DFT results

According to r2SCAN+rVV10, quasi-harmonic to first order, BaCuSn3 (space group I4mm) has a mean linear thermal expansion at 300 K by r2SCAN of 16.3 10⁻⁶/K, a mean linear thermal expansion from 300 to 1000 K by r2SCAN of 16.7 10⁻⁶/K, a mean Grüneisen parameter at 300 K by r2SCAN of 1.75 and a thermal pressure coefficient at 300 K by r2SCAN of 2.69 MPa/K.
According to hybrid DFT (HSE06), NaGaTe2 (space group I4/mcm) has a calculated least direct gap of 1.10 eV, a calculated band gap with spin-orbit coupling of 0.83 eV, a density of 4.98 g/cm³ and an energy above competing phases of 9 meV/atom.
According to DFT (r2SCAN), orthorhombic zirconium diarsenide (space group No. 62) has an elongation of the equilibrium shape of 1.01, a flatness of the equilibrium shape of 1.07, a share of the equilibrium shape on its main form of face of 27 %, a mean surface energy of the equilibrium shape of 1.06 J/m², a formation energy of a 5 nm particle of -0.798 eV per atom and a sphericity of the equilibrium shape of 0.94.
According to DFT (r2SCAN), monoclinic YbHf<sub>2</sub>Zr<sub>2</sub>N<sub>4</sub> (space group No. 12) has a volume of 13.5 Å³ per atom.
According to r2SCAN+rVV10, cubic Na<sub>8</sub>SnSb<sub>4</sub> (space group No. 227) has a calculated least direct gap of 0.48 eV.
At the hybrid DFT (HSE06) level, tetragonal strontium gallium tantalate (space group No. 87) shows a formation energy of -2.86 eV per atom.
At the r2SCAN+U level, monoclinic PdV<sub>2</sub>O<sub>6</sub> (space group No. 15) shows a density of 4.03 g/cm³ and an energy above competing phases of 24 meV/atom.
When KDyO2 (R-3m) is measured, the density is 5.95 g/cm³ (α-NaFeO2 type, powder, directly measured, not X-ray density). According to DFT (r2SCAN), KDyO2 (space group R-3m) has a density of 6.07 g/cm³ and an energy above competing phases of -154 meV/atom.
When BaPt (P63/mmc) is measured, the volume is 30.01 Å³/atom (293 K, diffraction). According to rev-vdW-DF2, BaPt (space group P63/mmc) has a volume of 30.1 Å³ per atom.
According to r2SCAN+rVV10, tetragonal RbCu<sub>4</sub>Se<sub>3</sub> (space group No. 123) has a net magnetic moment of 0.00 μB per atom.
According to HSE06 with spin-orbit coupling where it matters, at 300 K, orthorhombic PbHfS<sub>3</sub> (space group No. 62) has a density-of-states mass of the holes in HSE06 of 1.25 mₑ.
At the r2SCAN+rVV10 level, defect chalcopyrite CdGa2S4 (space group I-4) shows a shear modulus of 23 GPa and a Young's modulus of 60 GPa.
According to r2SCAN+rVV10, the (001) facet of monoclinic AgZnInSe<sub>3</sub> (space group No. 8) has a surface energy of 0.52 J/m².
According to DFT (r2SCAN), orthorhombic Cu<sub>6</sub>ZnAl<sub>6</sub> (space group No. 71) has a volume of 13.8 Å³ per atom.
At the hybrid DFT (HSE06) level, Tl4SrCl6 (space group R-3c) shows a calculated band gap of 4.37 eV.
At the hybrid DFT (HSE06) level, LaScS3 (space group Pnma) shows a net magnetic moment of 0.00 μB per atom.
According to DFT (r2SCAN), Cr5Rh (space group P4/mmm) has a formation energy of 0.03 eV per atom.
At the DFT (r2SCAN) level, rhombohedral CuPO<sub>3</sub> (space group No. 148) shows a density of 3.08 g/cm³, an energy above competing phases of 73 meV/atom and a cohesive energy of 4.86 eV/atom.
At the DFT (PBEsol) level, Cu8Mg4Ge4Te15Cl (space group Cm) shows a shear modulus of 14 GPa and a Young's modulus of 38 GPa.
At the r2SCAN+rVV10 level, tetragonal DyCoSn<sub>2</sub> (space group No. 129) (remark: 4f moments left out) shows a net magnetic moment of 0.00 μB per atom.
At the DFT (r2SCAN) level, rhombohedral CdAlSbTe (space group No. 160) shows an electronic permittivity by r2SCAN of 9.03.
At the DFT (r2SCAN) level, the (20-1) facet of monoclinic tricalcium divanadate (space group No. 12) shows a surface energy of 0.70 J/m².
According to r2SCAN+U, tetragonal manganomanganic oxide (space group No. 141) has a free energy of adsorbed OH of 1.30 eV, an overpotential of oxygen evolution of 0.68 V, a free energy of the step from OH to O of 1.91 eV and a distance from 1.6 eV of the free energy of the step from OH to O of 0.31 eV.
According to DFT (r2SCAN), the (111) surface of Mo3Mn3C (space group Fd-3m) (remark: on the Mo side of (111), with the saddle 0.31 eV below the gas) has a barrier to splitting gaseous H2 in r2SCAN of 0 eV.
At the r2SCAN+D4 level, the (001) facet of tetragonal Hf<sub>3</sub>Se<sub>2</sub> (space group No. 139) shows a work function of 3.93 eV.
According to DFT (r2SCAN), the (13-1) facet of monoclinic BiSc<sub>12</sub>Al<sub>11</sub>N<sub>24</sub> (space group No. 6) has a surface energy of 1.56 J/m².
According to r2SCAN+DMFT at 600 K with a fixed double counting, cubic Mn<sub>2</sub>VGe (space group No. 225) (double counting: fixed, kelvin: 600) has a magnetic ions' share of the states at the poorer edge of the gap by DMFT, taken as 0 if there is no gap or a wide band sets it of 0.00 %.
According to r2SCAN+U, monoclinic ZrV<sub>2</sub>O<sub>6</sub> (space group No. 8) has a volume of 11.3 Å³ per atom.
According to DFT (r2SCAN), IrCu47Sn16 (space group Cm) has a density of 9.35 g/cm³, an energy above competing phases of 40 meV/atom, a cohesive energy of 3.76 eV/atom and a states at Fermi level of 0.28 per eV per atom.
At the hybrid DFT (HSE06) level, orthorhombic Ba<sub>4</sub>FePaO<sub>8</sub> (space group No. 65) shows a calculated band gap of 3.44 eV.
At the revTPSS level, tetragonal La<sub>2</sub>AgIn<sub>8</sub> (space group No. 123) shows a formation energy of -0.39 eV per atom.
According to r2SCAN+rVV10, rhombohedral InGe<sub>6</sub>Te<sub>8</sub> (space group No. 148) has a bulk modulus of 24 GPa.